Task: estimate the r2SCAN result for tetragonal yttrium zinc sulfide (Y₅ZnS₄) [I4/m, #87].
Answer: shear modulus 52.9 GPa, Young's modulus 131 GPa, Poisson ratio 0.24, density 4.83 g/cm³, hydrostatic bulk modulus 84.5 GPa and universal anisotropy index 0.87

Task: estimate the r2SCAN+rVV10 result for monoclinic In(TeO₃)Cl [P2₁/c, #14].
Answer: shear modulus 27.6 GPa, Young's modulus 69.2 GPa, Poisson ratio 0.25, density 5.51 g/cm³, hydrostatic bulk modulus 41.9 GPa and universal anisotropy index 3.4

Q: What does r2SCAN give for corundum-type In₂S₃?
A: The shear modulus is 27.6 GPa, the Young's modulus is 74.5 GPa, the Poisson ratio is 0.35, the density is 4.85 g/cm³, the hydrostatic bulk modulus is 82.6 GPa and the universal anisotropy index is 0.23.
In the lab, In2S3 (I41/amd) shows a bulk modulus of 57 GPa (powder, 300 K, synchrotron X-ray diffraction in a diamond anvil cell). In the lab, In2S3 (β, I41/amd) shows a density of 4.63 g/cm³ (300 K).

Q: What does r2SCAN give for tetragonal Zn₂SnGeAs₄ [I-4, #82]?
A: The shear modulus is 39.2 GPa, the Young's modulus is 98.1 GPa, the Poisson ratio is 0.25, the density is 5.40 g/cm³, the hydrostatic bulk modulus is 65.8 GPa and the universal anisotropy index is 0.52.

Q: What does r2SCAN give for orthorhombic Co₇Ir₃ intermetallic [Amm2, #38]?
A: The shear modulus is 111 GPa, the Young's modulus is 284 GPa, the Poisson ratio is 0.28, the density is 13.6 g/cm³, the hydrostatic bulk modulus is 214 GPa and the universal anisotropy index is 1.1.

Task: estimate the r2SCAN result for monoclinic lutetium tungsten oxide (Lu₂W₃O₁₂) [C2/c, #15].
Answer: shear modulus 41.5 GPa, Young's modulus 107 GPa, Poisson ratio 0.29, density 8.23 g/cm³, hydrostatic bulk modulus 85.8 GPa and universal anisotropy index 0.53

Q: What does r2SCAN give for tetragonal Nb₄Pt₅Sn₅ intermetallic [I-4, #82]?
A: The shear modulus is 58.0 GPa, the Young's modulus is 154 GPa, the Poisson ratio is 0.33, the density is 10.7 g/cm³, the hydrostatic bulk modulus is 150 GPa and the universal anisotropy index is 0.26.

Task: estimate the r2SCAN result for Ta4GeB2As [P-6m2].
Answer: shear modulus 109 GPa, Young's modulus 278 GPa, Poisson ratio 0.28, density 12.6 g/cm³, hydrostatic bulk modulus 207 GPa and universal anisotropy index 1.2

Task: estimate the r2SCAN result for Ba2Au3As [Fmmm].
Answer: shear modulus 20.0 GPa, Young's modulus 53.3 GPa, Poisson ratio 0.33, density 9.26 g/cm³, hydrostatic bulk modulus 51.8 GPa and universal anisotropy index 0.30

Q: What does r2SCAN give for tetragonal Fe₄Ni intermetallic [I4/m, #87]?
A: The shear modulus is 74.8 GPa, the Young's modulus is 198 GPa, the Poisson ratio is 0.32, the density is 8.07 g/cm³, the hydrostatic bulk modulus is 185 GPa and the universal anisotropy index is 2.3.
In experiments on Fe0.8Ni0.2 (alloy, ε (hcp), P63/mmc), the bulk modulus is 171.8 GPa (high-pressure phase, extrapolated to zero pressure, diamond-anvil XRD).

Task: estimate the r2SCAN result for Rh2Sn [Pnma].
Answer: shear modulus 67.3 GPa, Young's modulus 181 GPa, Poisson ratio 0.35, density 11.4 g/cm³, hydrostatic bulk modulus 197 GPa and universal anisotropy index 0.23

Q: What does r2SCAN give for Tutton salt Tl₂Cu(SeO₄)₂·6H₂O?
A: The shear modulus is 8.9 GPa, the Young's modulus is 23.9 GPa, the Poisson ratio is 0.34, the density is 4.04 g/cm³, the hydrostatic bulk modulus is 25.2 GPa and the universal anisotropy index is 0.85.
Experiment gives it a density of 3.94 g/cm³ (monoclinic, single crystal).